crystal & symmetry & case & theory & result & lab value \\
\hline
NaHfTi2N4 & #166 & - & DFT-r2SCAN & shear modulus G 111 GPa; Young's modulus of elasticity 272 GPa & - \\
Na2Si3O7 & #15 & - & DFT-r2SCAN & ρ_calc 3.31 g/cm3; energy above the lowest-energy combination of other phases 62 meV atom⁻¹; E_coh per atom 5.74 eV/atom & - \\
SrTeO4 & #60 & - & DFT-HSE06 & calculated energy band gap 4.32 eV & - \\
RbBa2AsO & #62 & - & DFT-HSE06 & calculated energy band gap 1.33 eV & - \\
ordered In0.5Ga0.5N & #26 & (130) surface plane & r2SCAN+rVV10 & surface energy γ 1.87 J m-2 & - \\
EuZrSi2O7 & #5 & - & DFT-r2SCAN & V/N 12.9 Å³/atom & - \\
GaAsO4 & #62 & - & r2SCAN+rVV10 & net magnetization 0.00 Bohr magnetons per atom & - \\
Y3TiO6 & #206 & neutral titanium vacancy, in the titanium-rich limit & r2SCAN+U & energy of formation 2.97 eV & - \\
Th2Pt2PbSn & P-4m2 & - & r2SCAN+rVV10 & V/N 26.2 Å³/atom & - \\
Rh2BiSb & #11 & - & r2SCAN+D4 & net magnetization 0.00 Bohr magnetons per atom & - \\
LaPd5 & #191 & neutral palladium vacancy & r2SCAN with the RPA's correction & Pd vacancy formation energy with RPA correction 1.08 eV & - \\
MoSi2N4 & R3m & - & r2SCAN+rVV10 & ΔHf -1.14 eV/atom & - \\
Mn3(PO4)2 & #14 & - & r2SCAN+U & V/N 12.1 Å³/atom & volume = 12.00 Å³/atom (diffraction) \\
RuIr3Zn12 & #187 & (10-10) surface plane & DFT-r2SCAN & surface energy γ 1.12 J m-2 & - \\
K7LaIrTa7O24 & #22 & - & DFT-r2SCAN & ΔHf -2.85 eV/atom & - \\
ScCu2Ga & #123 & - & DFT-r2SCAN & shear modulus G 25 GPa; Young's modulus of elasticity 69 GPa & - \\